Simulation summary

Compound & Symmetry & Case & observed & Functional & Average volume per atom [Å³ per atom] \\
\hline
CaMg$_{2}$S$_{3}$ & Immm, No. 71 & - & - & PET-OMAD-S (machine-learned potential) & 19.1 \\
ScSb$_{2}$ & I4/mcm, No. 140 & - & - & HSEsol & 23.9 \\
MoRu$_{4}$Co & R3, No. 146 & biaxially strained by +1.6% in the (0001) plane & - & BEEF-vdW & 14.0 \\
CaTiF$_{6}$ & Fm$\bar{3}$m, No. 225 & - & CaTiF6 (R-3m): volume 16.99 Å³/atom (diffraction) & PET-MAD-S 1.6 (machine-learned potential) & 17.5 \\
ZrTiMo2S8 & Cm & - & - & r2SCAN+D3(BJ) & 19.0 \\
CsCuSe & P2$_{1}$/m, No. 11 & - & - & DFT (PBEsol) & 35.2 \\
CrB-type NbB & - & - & volume 11.39 Å³/atom (diffraction) & HSEsol & 11.1 \\
Fe$_{2}$Ge & P6$_{3}$/mmc, No. 194 & - & - & PET-OMat-S (machine-learned potential) & 12.2 \\
cubic Mn3Ga & Fm-3m & - & - & MACE-MPA-0 (machine-learned potential) & 12.4 \\
Th$_{2}$N$_{2}$Se & P$\bar{3}$m1, No. 164 & uniaxially strained by +2% along [1$\bar{1}$00] & - & r2SCAN meta-GGA & 20.5 \\
B$_{2}$PAs & P$\bar{4}$m2, No. 115 & external pressure of 8 GPa & - & r2SCAN meta-GGA & 12.1 \\
Zr$_{2}$PtPd & Amm2, No. 38 & - & - & vdW-DF2 & 20.7 \\